tetragonal Cd<sub>3</sub>STe<sub>2</sub> (I-4m2), biaxially strained by +1% in the (100) plane | WC | theoretical direct gap E<sub>g</sub>,dir: 0.297 eV
orthorhombic Ge<sub>2</sub>Si (Pmn2<sub>1</sub>) | GFN1-xTB (tight binding) | theoretical direct gap E<sub>g</sub>,dir: 0.269 eV
rhombohedral InGaZnO<sub>4</sub> (R3m) | PBEsol+D3(BJ) | theoretical direct gap E<sub>g</sub>,dir: 1.044 eV [experiment: InGaZnO4 (R-3m): band gap = 3.5 eV (single crystal)]
hexagonal ordered Sc<sub>0.5</sub>In<sub>0.5</sub>N (P-6m2), ε_[0001] = +2.4%, uniaxial | DFT (PBEsol) | theoretical direct gap E<sub>g</sub>,dir: 0.534 eV
cubic SrTiO<sub>3</sub>, +2% biaxial strain parallel to (001), zero out-of-plane strain | hybrid DFT (HSE06) | theoretical direct gap E<sub>g</sub>,dir: 3.577 eV [experiment: unstrained SrTiO3 (perovskite, Pm-3m): smallest direct gap = 3.75 eV (ellipsometry)]
8H-SiC, biaxially strained by +1.5% in the (10-10) plane | HSE06@PBE | theoretical direct gap E<sub>g</sub>,dir: 3.852 eV [experiment: unstrained SiC (3C, F-43m): smallest direct gap = 6.0 eV (298 K)]
vanadium rhenium sulfide (VReS₄), ultrathin sheet | DFT (r2SCAN) | theoretical direct gap E<sub>g</sub>,dir: 1.413 eV
rhombohedral GeSnSTe (R3m) | PBE0@PBE | theoretical direct gap E<sub>g</sub>,dir: 1.103 eV
trigonal BaK<sub>2</sub>S<sub>2</sub> (P-3m1), uniaxial ε_[11-20] = +1%, ε<sub>⊥</sub> = 0 | B3PW91 | theoretical direct gap E<sub>g</sub>,dir: 4.300 eV
8H-ZnS, biaxially strained by -4.5% in the (0001) plane | HSE06@PBE | theoretical direct gap E<sub>g</sub>,dir: 3.330 eV [experiment: unstrained ZnS (8H, P63mc): band gap = 3.83 eV]
tetragonal Sr<sub>2</sub>ScNbO<sub>6</sub> (P4/mmm) | rSCAN | theoretical direct gap E<sub>g</sub>,dir: 1.206 eV
hexagonal perovskite CsMgCl<sub>3</sub> | WC | theoretical direct gap E<sub>g</sub>,dir: 5.020 eV [experiment: band gap = 8.5 eV]
orthorhombic Ba<sub>2</sub>ZrTiO<sub>6</sub> (Pmm2), under 12 GPa pressure | hybrid DFT (HSE06) | theoretical direct gap E<sub>g</sub>,dir: 4.142 eV
orthorhombic ordered Ga<sub>0.5</sub>Al<sub>0.5</sub>N (Pmn2<sub>1</sub>), under 2 GPa pressure | HSE06@PBE | theoretical direct gap E<sub>g</sub>,dir: 4.369 eV
Li3SbO4 (I4/mmm), +1.6% biaxial strain in the (001) plane | DFT (PBEsol) | theoretical direct gap E<sub>g</sub>,dir: 2.174 eV
rocksalt PbSe (Fm-3m) | B3LYP | theoretical direct gap E<sub>g</sub>,dir: 1.474 eV [experiment: smallest direct gap = 0.29 eV (rocksalt, 300 K, direct)]
monoclinic ordered Ge<sub>0.5</sub>Si<sub>2.5</sub>N<sub>4</sub> (Pm) | DFT (PBE) | theoretical direct gap E<sub>g</sub>,dir: 4.404 eV
trigonal ordered MgS<sub>0.5</sub>Te<sub>0.5</sub> (P3m1) | r2SCAN0 | theoretical direct gap E<sub>g</sub>,dir: 3.400 eV
cubic Cu<sub>2</sub>O (Pn-3m), +4.5% biaxial strain parallel to (001), zero out-of-plane strain | GW (G₀W₀@LDA) | theoretical direct gap E<sub>g</sub>,dir: 1.103 eV [experiment: unstrained Cu2O (Pn-3m): band gap = 2.12 eV (300 K)]
monoclinic Hf<sub>3</sub>Si<sub>3</sub>N<sub>8</sub> (C2), in the Si<sub>3</sub>Ge<sub>3</sub>N<sub>8</sub> lattice | HSE06@PBE | theoretical direct gap E<sub>g</sub>,dir: 2.766 eV
orthorhombic Ba<sub>3</sub>ZrSn<sub>2</sub>O<sub>9</sub> (Cmmm) | PBE0@PBE | theoretical direct gap E<sub>g</sub>,dir: 4.435 eV
MgZnO2 (P3m1) | GLLB-SC | theoretical direct gap E<sub>g</sub>,dir: 4.051 eV [experiment: MgZnO2 (alloy, P63mc): band gap = 4.5 eV (film)]
tetragonal Ba<sub>2</sub>ZrSnO<sub>6</sub> (P4/mmm) | DFT (PBE) | theoretical direct gap E<sub>g</sub>,dir: 2.393 eV [experiment: BaZr0.5Sn0.5O3 (alloy, Pm-3m): band gap = 4.2 eV (UV-vis diffuse reflectance at room temperature)]
InS, sheet | DFT (PBEsol) | theoretical direct gap E<sub>g</sub>,dir: 1.675 eV
tetragonal ordered Hf<sub>0.5</sub>Zr<sub>0.5</sub>S<sub>2</sub> (P-4m2) | DFT-LDA | theoretical direct gap E<sub>g</sub>,dir: 0.664 eV
orthorhombic ordered GeS<sub>0.5</sub>Se<sub>0.5</sub> (Pmm2), in the Sn<sub>2</sub>SSe lattice | DFT (PBEsol) | theoretical direct gap E<sub>g</sub>,dir: 0.384 eV [experiment: unstrained GeS0.5Se0.5 (alloy, Pnma): smallest direct gap = 1.38 eV (polarised absorption and photoreflectance)]
YAsSe<sub>2</sub>Te, 2D slab | hybrid DFT (HSE06) | theoretical direct gap E<sub>g</sub>,dir: 1.868 eV
trigonal Al<sub>6</sub>P<sub>5</sub>As (P3m1), biaxially strained by +2% in the (0001) plane | HSE06@PBE | theoretical direct gap E<sub>g</sub>,dir: 2.904 eV
W2MoTe2SSe3, sheet | HSE06@PBE | theoretical direct gap E<sub>g</sub>,dir: 1.876 eV
rhombohedral Li<sub>2</sub>SbTaO<sub>6</sub> (R3) | HSE06@PBE | theoretical direct gap E<sub>g</sub>,dir: 4.869 eV
orthorhombic SrPbZr<sub>2</sub>O<sub>6</sub> (Pmm2), ε_[010] = -3.6%, uniaxial | DFT (r2SCAN) | theoretical direct gap E<sub>g</sub>,dir: 4.002 eV
tetragonal LaYGa<sub>2</sub>O<sub>6</sub> (P4/mmm) | HSE06@PBE | theoretical direct gap E<sub>g</sub>,dir: 4.893 eV